Simulation summary

[HSE06+D3(BJ)] HfZr2S3Te3 (space group P1), Se substituting for S (next to 2 Hf and 1 Zr), 1 in 12: density of states within about 0.4 eV of the Fermi energy = 0.120 states/eV per atom
[DFT (LDA)] Ge5Si2C (space group Cmm2, No. 35) (remark: doubtful): density of states within about 0.4 eV of the Fermi energy = 0.105 states/eV per atom
[PBEsol+SOC] L12 Ni3Al: density of states within about 0.4 eV of the Fermi energy = 0.978 states/eV per atom, maximum local spin moment = 0.237 μ_B, maximum magnitude of the site-projected orbital moment = 0.015 μ_B; vs lab value: ordered moment = 0.075 μB (cubic Cu3Au type (L1_2), for Ni, magnetisation)
[v2-sregTM] HfZr2PtAu2Al3 (space group Amm2), Ag substituting for Au, 25% Ag: density of states within about 0.4 eV of the Fermi energy = 0.456 states/eV per atom
[GAM] Hf2PdAg3 (space group P4mm, No. 99): density of states within about 0.4 eV of the Fermi energy = 0.474 states/eV per atom
[DFT-PBEsol] YNi4Zn8 (space group C2/m, No. 12): density of states within about 0.4 eV of the Fermi energy = 0.521 states/eV per atom
[DFT-r2SCAN] ScMn3Ni8 (space group P3m1, No. 156), Cu substitutional on Mn (Cu_Mn) (next to 3 Mn, 12 Ni and 1 Sc), site fraction 1/9: density of states within about 0.4 eV of the Fermi energy = 0.784 states/eV per atom, electron spin polarization in an energy window around EF = -50.06 %, net spin magnetic moment per cell = 44.05 μ_B, maximum local spin moment = 4.029 μ_B
[SOGGA] ScPt2Zn (space group I-4m2, No. 119), neutral antisite Pt on the Sc sublattice (Pt_Sc), cell size N_atoms = 36: density of states within about 0.4 eV of the Fermi energy = 0.413 states/eV per atom